Calculations on kesterite Ag2ZnGeS4 in I-4 with r²SCAN, at 300 K with vibrations yield a phonon-corrected volume V at 300 K from the r2SCAN meta-GGA of 21.67 Å³ per atom.
With r²SCAN, at 300 K with vibrations, we obtain for rhombohedral Pd20Te7 in R-3 a phonon-corrected volume V at 300 K from the r2SCAN meta-GGA of 17.43 Å³ per atom.
Calculations on monoclinic Gd6C3Cl5 in C2/m with r²SCAN, at 300 K with vibrations yield a phonon-corrected volume V at 300 K from the r2SCAN meta-GGA of 22.41 Å³ per atom. When it is measured, the volume is 22.19 Å³/atom (diffraction).
With r²SCAN, at 300 K with vibrations, we obtain for sinoite (disilicon dinitride oxide) a phonon-corrected volume V at 300 K from the r2SCAN meta-GGA of 11.96 Å³ per atom. As measured, Si2ON2 (Cmc21) has a volume of 11.76 Å³/atom (diffraction).
With r²SCAN, at 300 K with vibrations, we obtain for rhombohedral MgHf3N4 in R-3m a phonon-corrected volume V at 300 K from the r2SCAN meta-GGA of 11.51 Å³ per atom.
Calculations on FeB-type hafnium monosilicide in Pnma with r²SCAN, at 300 K with vibrations yield a phonon-corrected volume V at 300 K from the r2SCAN meta-GGA of 17.07 Å³ per atom. Experiment gives it a volume of 16.97 Å³/atom (diffraction).
With r²SCAN, at 300 K with vibrations, we obtain for orthorhombic ordered ScSe0.75S0.25 in Cmmm a phonon-corrected volume V at 300 K from the r2SCAN meta-GGA of 19.98 Å³ per atom.
With r²SCAN, at 300 K with vibrations, we obtain for Sn3GeO8 in Immm a phonon-corrected volume V at 300 K from the r2SCAN meta-GGA of 11.48 Å³ per atom.
Calculations on orthorhombic La2InTe in Cmcm with r²SCAN, at 300 K with vibrations yield a phonon-corrected volume V at 300 K from the r2SCAN meta-GGA of 34.22 Å³ per atom.
With r²SCAN+rVV10, at 300 K with vibrations, we obtain for rocksalt lead selenide in Fm-3m a phonon-corrected volume V at 300 K from the r2SCAN meta-GGA of 29.48 Å³ per atom. As measured, it has a volume of 28.67 Å³/atom (298 K, diffraction).
Calculations on hexagonal Zr6FeGa2 in P-62m with r²SCAN, at 300 K with vibrations yield a phonon-corrected volume V at 300 K from the r2SCAN meta-GGA of 20.11 Å³ per atom.
With r²SCAN, at 300 K with vibrations, we obtain for Zr2Si in I4/mcm a phonon-corrected volume V at 300 K from the r2SCAN meta-GGA of 19.55 Å³ per atom. As measured, it has a volume of 19.39 Å³/atom (diffraction).
Calculations on rhombohedral Ti2Al4C5 in R-3m with r²SCAN, at 300 K with vibrations yield a phonon-corrected volume V at 300 K from the r2SCAN meta-GGA of 11.06 Å³ per atom.
Calculations on monoclinic La2Al2Ge3 in C2/m with r²SCAN, at 300 K with vibrations yield a phonon-corrected volume V at 300 K from the r2SCAN meta-GGA of 24.16 Å³ per atom.
With r²SCAN+rVV10, at 300 K with vibrations, we obtain for VTe4 in P4/mcc a phonon-corrected volume V at 300 K from the r2SCAN meta-GGA of 29.71 Å³ per atom.
Calculations on SrZn2O3 in Cmc21 with r²SCAN, at 300 K with vibrations yield a phonon-corrected volume V at 300 K from the r2SCAN meta-GGA of 14.28 Å³ per atom.
With r²SCAN, at 300 K with vibrations, we obtain for orthorhombic ErNi5B2 in Immm a phonon-corrected volume V at 300 K from the r2SCAN meta-GGA of 10.98 Å³ per atom.
Calculations on orthorhombic ScMg2Al in Pmmm with r²SCAN, at 300 K with vibrations yield a phonon-corrected volume V at 300 K from the r2SCAN meta-GGA of 20.85 Å³ per atom.
Calculations on MnFeSi2 in P21 with r²SCAN, at 300 K with vibrations yield a phonon-corrected volume V at 300 K from the r2SCAN meta-GGA of 11.50 Å³ per atom.
Calculations on SrNb2O4 in Pbcm with r²SCAN, at 300 K with vibrations yield a phonon-corrected volume V at 300 K from the r2SCAN meta-GGA of 13.52 Å³ per atom.
With r²SCAN+rVV10, at 300 K with vibrations, we obtain for chalcopyrite copper aluminum diselenide a phonon-corrected volume V at 300 K from the r2SCAN meta-GGA of 21.55 Å³ per atom. Experimentally, it has a volume of 21.54 Å³/atom (diffraction).
Calculations on MgTe in F-43m with r²SCAN, at 300 K with vibrations yield a phonon-corrected volume V at 300 K from the r2SCAN meta-GGA of 34.05 Å³ per atom. In the lab, MgTe (P63mc) shows a volume of 33.00 Å³/atom (diffraction).
With r²SCAN, at 300 K with vibrations, we obtain for cubic Ta6Cu8Be15 in Fm-3m a phonon-corrected volume V at 300 K from the r2SCAN meta-GGA of 10.87 Å³ per atom.
With r²SCAN+rVV10, at 300 K with vibrations, we obtain for RbGeH in P21/m a phonon-corrected volume V at 300 K from the r2SCAN meta-GGA of 25.42 Å³ per atom.